Simulation summary

r²SCAN (on a learned potential's structures, which DFT didn't relax again where its forces were small, with any size correction from that potential's own relaxations) gives CaSnO3 [Pnma] a migration barrier for interstitial Cu along the easiest path of 0.555 eV.

HSE06 with spin-orbit coupling where it matters, over all directions gives hexagonal BaSn3O4 [P-62c, hexagonal] a mean electron mass of 0.61 electron masses.

DD-r²SCANH gives bridgmanite (MgSiO3) [Pnma] an excess of the least direct gap over the band gap by DD-r2SCANH of 0.07 eV.

r²SCAN+rVV10, with faces that a learned potential relaxed and DFT didn't gives tetragonal CuAl3As2Se2 [P-4m2, tetragonal] (face: (1 1 4)) a formation energy of a 5 nm particle, from slabs that a learned potential relaxed and DFT didn't of -0.527 eV per atom.

BEEF-vdW, on RPBE's structures predicts that orthorhombic Ca2AuZn5(132) surface [Cmcm, orthorhombic] (remark: relaxed again to a volume 9% larger than its try's) has an adsorption energy of OH by BEEF-vdW of -1.67 eV, an adsorption energy of Cl by BEEF-vdW of -2.25 eV and an adsorption energy of Cl less that of OH by BEEF-vdW of -0.59 eV.

HSE06, as a correction to r²SCAN+rVV10 predicts that the (100) surface of Zn2AsN3 [Cmc21] has an ionisation energy by HSE06 of 6.32 eV and an electron affinity by HSE06 at the most stable face of 3.29 eV.

r²SCAN+rVV10 predicts that AgCuAl2S4 [I-42m] has an energy of formation of -0.90 eV per atom.

DFT-r2SCAN gives triclinic Na2CaP2O7 [P-1, triclinic] a shear modulus of 28 GPa and a Young's modulus of 70 GPa.

DFT-HSE06 predicts that triclinic La2Mn6Rh7WO24 [P-1, triclinic] has a calculated band gap of 0.87 eV.

DFT-r2SCAN predicts that monoclinic RbAgHfTe3 [P21/m, monoclinic] has a shear modulus of 10 GPa and a Young's modulus of 26 GPa.

DFT-HSE06 predicts that Ca23Ge4AsO32 [P1] (remark: the magnetic order is undecided) has a net moment of 0.02 μB per atom.

r²SCAN+rVV10 predicts that tetragonal Tl2MgSiSe4 [I-42m, tetragonal] has a volume of 26.2 Å³ per atom.

DFT-r2SCAN gives the (010) surface of HgZn3Te4 [Pmn21] a surface energy of 0.21 J/m².

r²SCAN+rVV10 gives CuC6O2NH4 [P21/c] a bulk modulus of 19 GPa.

DFT-r2SCAN gives monoclinic ordered Sc0.25Ga0.75N [Cm, monoclinic] a binding energy of a hydrogen-like donor of 26.9 meV, an orbital radius of a hydrogen-like donor of 24.3 Å and a static permittivity that screens a point charge of 11.0.

DFT-r2SCAN predicts that C54 TiGe2(001) surface [Fddd, orthorhombic] has a work function of 4.15 eV.

r²SCAN+rVV10 predicts that the (01-15) surface of LiReO3 [R3c] has a surface energy of 1.36 J/m².

DFT-r2SCAN gives triclinic Lu11Y12TaO26(O2)11(10-1) surface [P1, triclinic] a surface energy of 1.15 J/m².

r²SCAN+rVV10 gives orthorhombic Mg2VN3 [Cmc21, orthorhombic] a volume of 11.9 Å³ per atom.

r²SCAN+rVV10 predicts that tetragonal HfSiS [P4/nmm, tetragonal] has a net moment of 0.00 μB per atom.

r²SCAN+rVV10 predicts that bcc Ba has a volume of 62.7 Å³ per atom. As measured, it has a volume of 62.50 Å³/atom (5 K, diffraction).

DFT-r2SCAN predicts that tetragonal Sr15BiGe16O48 [I4mm, tetragonal] has a net moment of 0.00 μB per atom.

r²SCAN+rVV10 predicts that triclinic AuSb15Si16Te48 [P1, triclinic] has a volume of 32.2 Å³ per atom.

the study of a defect in HSE06 (with r²SCAN's lattice and size correction) predicts that interstitial H in CdBe2Se3 [Fdd2] has a defect's donor level by HSE06, below the conduction-band bottom of 1.88 eV, a defect's acceptor level by HSE06, above the valence-band top of 1.46 eV, a defect's deepest level by HSE06, from the nearer band edge of 1.46 eV and a formation energy of interstitial H⁺ at the valence-band top, from H2 gas, by HSE06 of 0.76 eV.